First-principles data

MgCd2S2Se [No. 8] by MS0 => computed widest gap near the Fermi level 2.002 eV, computed gap between filled and empty levels 2.002 eV
Ba2YZrO6 [No. 12] by HSE06 hybrid DFT => density of states within about 0.4 eV of the Fermi level 0.705 states/eV per atom
rhombohedral perovskite LaNiO3, Ca dopant on a La site, 1 out of 8 by DFT (PBEsol) => density of states within about 0.4 eV of the Fermi level 0.459 states/eV per atom, net spin moment of the cell 0.000 μB, largest spin moment on one atom 0.000 μB
Ca3GaN [No. 221], P dopant on a N site, 1 out of 7 by DFT-LDA => substitution energy 1.33 eV
Zr4Pd2Bi3Sb3 [No. 42] by HSE06 hybrid DFT (remark: doubtful: it includes the strain energy of another functional's geometry) => formation energy -0.57 eV/atom
Ca4GaP [No. 123] by HSE12 => density of states within about 0.4 eV of the Fermi level 0.251 states/eV per atom, shear modulus (Hill average) 23.34 GPa, Young's modulus (Hill average) 57.51 GPa, elastic constant C11 67.14 GPa, elastic constant C12 32.53 GPa, elastic constant C13 9.86 GPa
Rb5AgAs2 [No. 166] by r2SCAN meta-GGA => lattice constant a 5.975 Å, lattice constant c 28.16 Å
Sc5Pd4Au [P4/mmm] by PET-OMat-S (machine-learned potential) => formation energy -0.88 eV/atom
MnRhNiGa [No. 216] by PBEsol+DMFT => largest lasting moment of a d shell in the paramagnet 3.736 μB, largest instantaneous moment of a d shell 3.867 μB
Ba2P [No. 227], (1 1 0) facet, 11.6 Å thick layer by HISS => computed band gap 0.00 eV
ScAgSe2 [P-3m1], (10-10) surface, 10.0 Å film by MVS => electron affinity 4.57 eV
ZrNiSi [No. 139], (0 0 1) facet, 12.9 Å thick layer by r2SCAN meta-GGA => mean distance to the nearest neighbour 2.483 Å, distance between the film's outermost nuclei 10.49 Å, shortest distance between two atoms 2.355 Å
NbMo4 [No. 87], (1 0 0) facet, 10.6 Å thick layer by HSE06 hybrid DFT => density of states within about 0.2 eV of the Fermi level 0.703 states/eV per atom
L12 TaIr3 [No. 221] by PET-MAD-S 1.6 (machine-learned potential) => volume 14.9 Å³/atom; vs measured: volume 14.70 Å³/atom (diffraction)
CaPtGa2 [No. 63] by r2SCAN+SOC => computed band gap 0.00 eV
ordered Ga0.4Al0.6N [No. 12], (1 0 0) facet, 9.8 Å thick layer by HSEsol => computed smallest direct gap 3.523 eV; vs measured: Ga0.4Al0.6N (alloy, wurtzite, P63mc): band gap 4.72 eV (film, 295 K, optical transmission)